DFT results

Cd2Zn3S3Se2 (space group Imm2), +3% biaxial strain in the (010) plane by r2SCAN meta-GGA (remark: without LO-TO splitting) -> maximum zone-center phonon frequency (no LO-TO splitting) 298 cm-1
3R-MoSe2 (space group R3m), +0.5% uniaxial strain along [1-100] by DFT-LDA (remark: without LO-TO splitting) -> maximum zone-center phonon frequency (no LO-TO splitting) 347 cm-1; vs experiment: MoSe2 (2H, P63/mmc): highest zone-centre phonon = 353 cm⁻¹ (few layers, film, 2 layers, 300 K, confocal Raman)
orthorhombic Al3GaInN5 (space group Imm2, #44) by r2SCAN meta-GGA (remark: without LO-TO splitting) -> maximum zone-center phonon frequency (no LO-TO splitting) 802 cm-1
cubic O4TiZn2 (space group Fd-3m, #227) by DFT (PBEsol) (remark: without LO-TO splitting) -> maximum zone-center phonon frequency (no LO-TO splitting) 741 cm-1; vs experiment: O4TiZn2 (alloy, Fd-3m): highest zone-centre phonon = 721 cm⁻¹ (295 K, polarized Raman)
tetragonal AlMoZn2 (space group P4/mmm, #123) by PET-OMAD-S (machine-learned potential) (remark: without LO-TO splitting) -> maximum zone-center phonon frequency (no LO-TO splitting) 337 cm-1
CaZn3S4 (space group Amm2) by r2SCAN meta-GGA (remark: without LO-TO splitting) -> maximum zone-center phonon frequency (no LO-TO splitting) 344 cm-1
marcasite FeS2 (space group Pnnm, #58), +0.75% equibiaxial strain in (001) by r2SCAN meta-GGA (remark: without LO-TO splitting) -> maximum zone-center phonon frequency (no LO-TO splitting) 447 cm-1; vs experiment: unstrained FeS2 (Pnnm): highest zone-centre phonon = 455 cm⁻¹ (Raman scattering)
trigonal HfS6Ti2 (space group P-31m, #162), -0.5% equibiaxial strain in (0001) by r2SCAN+D3(BJ) (remark: without LO-TO splitting) -> maximum zone-center phonon frequency (no LO-TO splitting) 362 cm-1